First-principles data

* K$_3$Fe$_2$Se$_4$ (space group Pnma, no. 62): HSE06 calculated E$_g$^dir 2.46 eV, calculated band gap including spin-orbit coupling 2.41 eV
* PbZrO$_4$ (space group I4$_1$/a, no. 88): HSEsol calculated E$_g$^dir 3.25 eV, density 8.56 g/cm3, E$_{compound}$ − E$_{competing}$ phases 46 meV/atom
* ullmannite-type IrSbSe: HSE06 calculated E$_g$^dir 2.06 eV
* BaICl (space group Pnma, no. 62): HSE06 calculated E$_g$^dir 5.45 eV, calculated band gap including spin-orbit coupling 5.18 eV
* tetragonal TlInTe$_2$ (space group I4/mcm, no. 140): HSE06 calculated E$_g$^dir 1.08 eV
* SiP (space group P6$_3$/mmc, no. 194): HSE06 calculated E$_g$^dir 2.38 eV; vs lab value: SiP (Cmc21): band gap = 1.71 eV
* Ga$_2$GeS (space group I$\bar{4}$2d, no. 122): HSE06 calculated E$_g$^dir 1.57 eV, calculated band gap including spin-orbit coupling 1.54 eV
* CdInAlSe$_4$ (space group I$\bar{4}$, no. 82): HSE06 calculated E$_g$^dir 2.35 eV
* AlWO4 (space group C2/m): r²SCAN+U calculated E$_g$^dir 2.10 eV
* CuCd$_2$AlSe$_4$ (space group Cm, no. 8): HSE06 calculated E$_g$^dir 1.19 eV
* Ge$_3$Se$_2$S (space group C2/m, no. 12): HSE06 calculated E$_g$^dir 0.09 eV
* Ca$_3$SiBr$_2$ (space group C2/m, no. 12): HSE06 calculated E$_g$^dir 1.20 eV